First-principles data

| crystal | space group | system | functional | result | measured |
|---|---|---|---|---|---|
| CuCdAlTe₃ | Cm, monoclinic | (010) surface plane, film thickness 6.5 Å | HISS | calculated smallest direct gap 1.953 eV | - |
| Pb₅CdS₆ | C2/m, monoclinic | (010) surface plane, film thickness 18.5 Å | HISS | calculated smallest direct gap 1.378 eV | - |
| Ac2S2Te | P-3m1 | (11-20) surface, 7.3 Å film | HISS | calculated smallest direct gap 2.570 eV | - |
| BaSe₂S | P4̄2₁m, tetragonal | (100) surface plane, film thickness 7.1 Å | HSE06 | calculated smallest direct gap 2.337 eV | - |
| SnGeSSe | P21/m | - | HSE06@PBE | calculated smallest direct gap 1.536 eV | - |
| MgCd₂S₃ | Cmc2₁, orthorhombic | (100) surface plane, film thickness 12.2 Å | HSEsol+SOC | calculated smallest direct gap 3.106 eV | - |
| Sc2BiSbTe6 | Cm | sheet, 2 layers | rev-vdW-DF2 | calculated smallest direct gap 0.894 eV | - |
| wolframite-type MgWO₄ | - | - | LDA | calculated smallest direct gap 3.356 eV | band gap = 4.06 eV (wolframite, direct, optical absorption) |
| Sr2ZnPAs | Cmc21 | (100) surface, 8.4 Å film | HSE06 | calculated smallest direct gap 1.186 eV | - |
| CdZn₄Se₂Te₃ | Cm, monoclinic | (010) surface plane, film thickness 8.5 Å | HSE06 | calculated smallest direct gap 2.562 eV | - |
| ScAgTe2O8 | Cmmm | (010) surface, 7.1 Å film | HSE06 | calculated smallest direct gap 1.103 eV | - |
| NaIBr2 | P63/mmc | - | HSE06 | calculated smallest direct gap 2.347 eV; hole mass (harmonic mean over directions) 1.609 m_e | - |
| SrTeO₄ | - | (100)-oriented film, approximately 8 Å thick, with Se on the outermost O sites | PBEsol | calculated smallest direct gap 0.811 eV | - |
| Ca₂AsH | P4/nmm, tetragonal | (001) surface plane, film thickness 8.1 Å | HSE06 | calculated smallest direct gap 2.057 eV | - |
| HfO₂ | Pmn2₁, orthorhombic | (100) surface plane, film thickness 8.5 Å | LDA | calculated smallest direct gap 2.997 eV | bulk HfO2 (monoclinic, P21/c): smallest direct gap = 5.61 eV (powder, 300 K, diffuse reflectance) |
| Al₂CO | I4̄2d, tetragonal | (110) surface plane, film thickness 6.2 Å | LAK | calculated smallest direct gap 2.403 eV | - |
| MgC₂ | P4₂/mnm, tetragonal | (110) surface plane, film thickness 11.1 Å | HSE06 | calculated smallest direct gap 3.803 eV | - |
| Pb4SSe2Te | R3m | (11-20) surface, 10.8 Å film | HSE06 | calculated smallest direct gap 1.353 eV | - |
| Ca₂HfO₄ | Pbam, orthorhombic | - | HISS | calculated smallest direct gap 6.305 eV | - |
| Fr4RbBr5 | Immm | - | HSE06 | calculated smallest direct gap 4.986 eV | - |
| Cd2ZnSeTe2 | I-4m2 | - | GLLB-SC | calculated smallest direct gap 1.238 eV | - |
| laurionite-type SrHOI | - | - | HISS | calculated smallest direct gap 5.252 eV | - |
| Li2PtBr6 | P-31m | sheet, 3 layers | HSE06+D3 | calculated smallest direct gap 2.975 eV | - |
| YWN3 | C2/m | - | HSE06 | calculated smallest direct gap 1.490 eV | - |
| MgGe₂I₆ | C2/m, monoclinic | - | rSCAN | calculated smallest direct gap 2.562 eV | - |
| CaZnP | C2/m, monoclinic | (001) surface plane, film thickness 12.5 Å | HSE06 | calculated smallest direct gap 1.560 eV | - |
| In5GaSb6 | C2 | (100) surface, 6.8 Å film | HISS+SOC | calculated smallest direct gap 0.819 eV | - |
| Na₂Li₂PbSb₂ | - | (101̄1)-oriented film, ~8 Å thick, indexed on the ordered crystal's axes, outermost Li replaced by Ag | PBEsol | calculated smallest direct gap 0.667 eV | - |
| vacancy-ordered double perovskite Rb₂HfCl₆ | Fm3̄m, cubic | (111) surface plane, film thickness 17.5 Å | PBEsol | calculated smallest direct gap 4.095 eV | - |
| Sn₅S₆ | C2/m, monoclinic | (010) surface plane, film thickness 16.9 Å | r2SCAN+rVV10 | calculated smallest direct gap 0.375 eV | - |
| K₂CuCoH₆ | - | (112̄0)-oriented film, ~11 Å thick, indexed on the ordered crystal's axes, outermost H replaced by F | PBEsol | calculated smallest direct gap 0.848 eV | - |
| Cu₂HgSiS₃Se | Cm, monoclinic | (010) surface plane, film thickness 7.8 Å | HSE12s+SOC | calculated smallest direct gap 2.349 eV | - |